At the CHGNet 0.3.0 (machine-learned potential) level, O2 Ti1 [P4_2/nmc] shows a volume of 10.4 Å3/atom. Experimentally, O2 Ti1 (P42/mnm) has a volume of 10.39 Å³/atom (300 K, diffraction).

At the PET-OMat-S (machine-learned potential) level, PdFe [Pm-3m] (remark: not the ground state) shows a volume of 14.1 Å3/atom.

According to PET-OMAD-S (machine-learned potential), Ge [Ia-3] has a volume of 20.9 Å3/atom. Measurements on Ge (Fd-3m) find a volume of 22.64 Å³/atom (298 K, diffraction).

According to rev-vdW-DF2, Ge2 S5 Sb1 Sc1 [P3m1] (under biaxial strain of -1% in the (0001) plane) has a volume of 21.1 Å3/atom.

According to DFT (PBE), H1 I1 K2 [P4/mmm] (pressure: 1 GPa) has a volume of 30.3 Å3/atom.

At the DFT (PBEsol) level, As1 In4 P1 Sb2 [R3m] (under biaxial strain of +2% in the (0001) plane) shows a volume of 31.5 Å3/atom.

At the SevenNet-0 (machine-learned potential) level, Ge1 O2 S2 Sn1 [Cmmm] shows a volume of 16.2 Å3/atom.

At the r2SCAN meta-GGA level, B33 HfNi shows a volume of 15.9 Å3/atom.